Calculated properties

| Compound | Symmetry | Theory | Result | experiment |
|---|---|---|---|---|
| TaVB3(101) slab | Cmcm | r²SCAN | surface formation energy 2.68 J/m^2 | - |
| ThNBr | P4/nmm | r²SCAN | magnetic moment 0.00 μ_B/atom | - |
| calcite-type CdCO3 | - | r²SCAN | bulk modulus B_0 106 GPa | bulk modulus 98 GPa (powder, 295 K, X-ray P-V data to 7.3 GPa) |
| Li2PtIn | F-43m | GGA-PBEsol | rigidity modulus 24 GPa; E 66 GPa | - |
| Ti3Re2Pd | P4/mmm | r2SCAN, with independent particles | film k at 248 nm 3.48; film n at 248 nm 2.06 | - |
| Pr2SiO4(CN2) | P-1 | r2SCANh | volume per atom 13.6 Å³ per atom | - |
| Ba3Ag3Zn(001) slab | Cmcm | r²SCAN | vacuum work function 2.65 eV | - |
| Y3Ir2In3 | P-62m | r²SCAN | magnetic moment 0.00 μ_B/atom | - |